compound  symmetry  system  method  computed band gap [eV]  expt.
CuAl7  P4/mmm  -  r2SCAN+SOC  0.00  -
RbScS2  P63/mmc  -  DFT-HSE06  2.85  -
La3AuS6  P-1  -  PBE0  2.41  -
KNa2Au3As2  R-3m  -  DFT-PBEsol  0.00  -
Kr  P63/mmc  at 1 GPa  r2SCAN+D3(BJ)  8.14  Kr (solid, Fm-3m) at ambient pressure: band gap = 11.7 eV (20 K, optical absorption)
Mg3CdO4  Pmmm  -  DFT-PBEsol  1.82  -
VTa3Nb2C3  P3m1  -  AM05  0.00  -
Ti3Mo2Pd  P4/mmm  -  PBEsol+DMFT  0.00  -
InAl3P3Sb  Pmm2  -1.5% biaxial strain in the (001) plane  r2SCAN+rVV10  0.95  -
AuPd3  I4/mmm  -  AM05  0.00  -
zinc-blende GaSb  F-43m  -  r2SCAN0  1.83  band gap = 0.68 eV (300 K)
MgZnO2  P4/mmm  -  DFT-HSE06  3.45  MgZnO2 (alloy, P63mc): band gap = 4.5 eV (film)
MgCdZn4Te6  P3m1  -  DFT-HSE06  1.93  -
AlZr3  P-6m2  -  DFT-HSE06  0.00  AlZr3 (Pm-3m): band gap = 0 eV (a metal, no gap)
Cs2MgH4  I4/mmm  +2.4% biaxial strain in the (100) plane  DFT-HSE06  3.88  -
Cd3ZnS2Se2  P3m1  -  DD-RSH-CAM  2.29  -